crystal, symmetry, case, theory, remark, result, measured
BaIr, P63/mmc, "neutral C interstitial, 32-atom cell", mBEEF, doubtful, D(E) averaged from about 0.4 eV below to about 0.4 eV above E_F 0.534 states/eV per atom, -
NpAl4, Imma, -, PET-OMat-S (machine-learned potential), not the ground state, mean atomic volume 18.7 Å³ per atom, -
tetragonal PtAgCu2, #123, "(110) surface, 5.9 Å thick film", r2SCAN+SOC, -, work function φ 4.86 eV, -
triclinic CdAl2S3Se, #1, "bromine at the selenium position (BrSe), 1 out of 5", r2SCAN meta-GGA, -, ΔE_sub 1.79 eV, -
CuAuO2, I4122, "Ge substituting for Au, 1 in 8", r2SCAN meta-GGA, doubtful: two programs disagree under PBEsol, ΔE_sub -3.72 eV, -
tetragonal SrPt2GaGe, #129, "(100) surface, 8.6 Å thick film", r2SCAN+D3(BJ), -, D(E) averaged from about 0.2 eV below to about 0.2 eV above E_F 0.523 states/eV per atom, -
Hf2Zr2C3, P-1, "(001) surface, 16.8 Å film", HSE06 hybrid DFT, doubtful: it includes the strain energy of another functional's geometry, surface energy γ 2.21 J/m2, -
cubic V7Co, #229, "molybdenum at the vanadium position (Mo(V)) (next to 8 V), 1 out of 28", r2SCAN meta-GGA, -, ΔE_sub -0.26 eV, -
monoclinic CdClI, #11, "two-dimensional (2D) nanosheet, layer number N = 1", HSE06+D3, -, ionization energy 7.12 eV, -
hexagonal CaAs, #189, "(10-10) surface, 4.5 Å thick film", r2SCAN meta-GGA, -, average nearest-neighbor distance 2.685 Å; height difference between the highest and lowest nuclei in the film 2.367 Å; shortest interatomic distance d_min 2.525 Å, -
tetragonal CaMg2Cu4, #140, "(100) surface, 7.7 Å thick film", HISS, -, theoretical band gap 0.00 eV, -
FeIr3, Pm-3m, -, DFT (PBEsol), "doubtful: the cells may be in different spin or electronic states, so their differences needn't come from the stated change", D(E) averaged from about 0.4 eV below to about 0.4 eV above E_F 1.208 states/eV per atom; spin polarization near the Fermi level 2.46 %; highest spin magnetic moment among all atomic sites 0.753 Bohr magnetons, -
4H-niobium(IV) selenide, #187, "hafnium at the niobium position (HfNb) (site 3 of 3), 1 out of 12", r2SCAN+D3(BJ), -, D(E) averaged from about 0.4 eV below to about 0.4 eV above E_F 0.693 states/eV per atom, -
Sr2Pb4TeSe5, C2/m, -, r2SCAN meta-GGA, -, E_form -1.20 eV/atom, -
IrPdZnSn, I-4m2, "(100) surface, 6.2 Å film", r2SCAN meta-GGA, -, average nearest-neighbor distance 2.635 Å; height difference between the highest and lowest nuclei in the film 4.789 Å; shortest interatomic distance d_min 2.537 Å, -
cubic Ti2Ni, #227, -, optB86b-vdW, -, D(E) averaged from about 0.4 eV below to about 0.4 eV above E_F 1.473 states/eV per atom, -
Ti2MnSe6, C2/m, "In substituting for Ti, 1 in 6", DFT-LDA, doubtful: it includes the strain energy of another functional's geometry, ΔE_sub 3.09 eV, -
CuAlTe2, I-42d, -, HSE06 hybrid DFT, -, theoretical largest spacing between adjacent energy levels near the Fermi level 2.184 eV; theoretical ε(lowest unoccupied) − ε(highest occupied) 2.184 eV, band gap = 2.06 eV
Pd8AuZn2, C2/m, -, DFT (PBEsol), -, bulk modulus K 186 GPa, -
hexagonal CaYPt4Sn2, #187, "neutral tin-site vacancy (VSn), vs. pure elements, 32 atoms/cell", mBEEF, doubtful: it includes the strain energy of another functional's geometry, energy of formation 2.98 eV, -
trigonal V2SnO6, #162, "(11-20) surface, 9.7 Å thick film", DFT-LDA, -, work function φ 5.68 eV, -
AmO2, Fm-3m, -, DFT (PBEsol), -, highest spin magnetic moment among all atomic sites 4.740 Bohr magnetons, -
Fe6GaAl, P4/mmm, "Ni substituting for Fe (next to 4 Al and 8 Fe), 16.7% Ni", PBEsol+SOC, -, D(E) averaged from about 0.4 eV below to about 0.4 eV above E_F 0.750 states/eV per atom; total spin moment per cell 11.89 Bohr magnetons; highest spin magnetic moment among all atomic sites 2.376 Bohr magnetons; maximum on-site orbital magnetic moment (absolute value) 0.059 Bohr magnetons, -
cubic ordered RuGe0.5Si0.5, #225, "(110) surface, 8.4 Å thick film", HSEsol, -, work function φ 4.94 eV, -